compound & space group & functional & remark & result & measured \\
\hline
TbCrO$_4$ & I4$_1$22, tetragonal & HSE & - & electronic permittivity 4.07; refractive index 2.02; birefringence 0.217; reflectance below the gap 0.114; electronic polarisability 9.62 Å³ per formula unit & - \\
Ba$_2$HfZrS$_6$ & Fm$\bar{3}$m, cubic & HSE & - & electronic permittivity 7.55; refractive index 2.75; birefringence 0.000; reflectance below the gap 0.218; electronic polarisability 40.8 Å³ per formula unit & - \\
brownmillerite Sr$_2$Fe$_2$O$_5$ & Pbcm, orthorhombic & HSE & - & electronic permittivity 4.37; refractive index 2.09; birefringence 0.074; reflectance below the gap 0.125; electronic polarisability 15.5 Å³ per formula unit & - \\
BaSn$_3$O$_4$ & P$\bar{6}$2c, hexagonal & HSE & - & electronic permittivity 5.28; refractive index 2.30; birefringence 0.081; reflectance below the gap 0.155; electronic polarisability 21.9 Å³ per formula unit & - \\
Na$_2$RuO$_3$ & C2/c, monoclinic & HSE & - & electronic permittivity 4.74; refractive index 2.18; birefringence 0.581; reflectance below the gap 0.137; electronic polarisability 8.83 Å³ per formula unit & - \\
Ba3CaBi2O9 & P-3m1 & HSE & - & electronic permittivity 4.51; refractive index 2.12; birefringence 0.020; reflectance below the gap 0.129; electronic polarisability 30.6 Å³ per formula unit & - \\
LiCaAlF$_6$ (LiCAF) & - & HSE & - & electronic permittivity 1.95; refractive index 1.39; birefringence 0.001; reflectance below the gap 0.027; electronic polarisability 5.95 Å³ per formula unit & refractive index 1.39 (trigonal, single crystal, average index) \\
Rb$_2$CuCl$_4$·2H$_2$O & P4$_2$/mnm, tetragonal & r²SCAN and HSE06 & has imaginary modes & electronic permittivity 2.64; refractive index 1.63; birefringence 0.014; reflectance below the gap 0.057; electronic polarisability 19.7 Å³ per formula unit; highest polar longitudinal frequency 3437 cm-1 & refractive index 1.621 (at 589 nm, along c, grain immersion in white light) \\
Cd3(BO3)2 & Pnnm & HSE & - & electronic permittivity 3.32; refractive index 1.82; birefringence 0.033; reflectance below the gap 0.085; electronic polarisability 13.5 Å³ per formula unit & - \\
Sc$_2$O$_2$Te & I4/mmm, tetragonal & r²SCAN & - & electronic permittivity 8.58; ionic permittivity 45.4; refractive index 2.93; birefringence 0.455; reflectance below the gap 0.241; electronic polarisability 13.9 Å³ per formula unit & - \\
Ba$_3$GeO$_5$ & I4/mcm, tetragonal & HSE & - & electronic permittivity 3.52; refractive index 1.88; birefringence 0.001; reflectance below the gap 0.093; electronic polarisability 17.0 Å³ per formula unit & Ba3GeO5 (tetragonal): refractive index 1.9 (at 589 nm, least principal value) \\
monoclinic MgWO$_4$ & - & HSE & - & electronic permittivity 3.93; refractive index 1.98; birefringence 0.187; reflectance below the gap 0.108; electronic polarisability 7.73 Å³ per formula unit & refractive index 2.016 (at 1064 nm, middle principal value, prisms) \\
HfTiS4 & P2/m & HSE & - & electronic permittivity 8.92; refractive index 2.99; birefringence 0.960; reflectance below the gap 0.248; electronic polarisability 21.6 Å³ per formula unit & - \\
SrMnF$_6$ & R$\bar{3}$m, rhombohedral & r²SCAN+U and HSE06 & has imaginary modes & electronic permittivity 2.57; refractive index 1.60; birefringence 0.059; reflectance below the gap 0.053; electronic polarisability 8.11 Å³ per formula unit; highest polar longitudinal frequency 711 cm-1 & - \\
SnGe$_3$S$_4$ & Pm, monoclinic & r²SCAN and r²SCAN+rVV10 & - & electronic permittivity 11.3; ionic permittivity 10.0; refractive index 3.36; birefringence 0.177; reflectance below the gap 0.293; electronic polarisability 32.4 Å³ per formula unit & - \\
GaSiPS & P3m1, trigonal & HSE & - & electronic permittivity 6.86; refractive index 2.62; birefringence 0.489; reflectance below the gap 0.200; electronic polarisability 13.4 Å³ per formula unit & - \\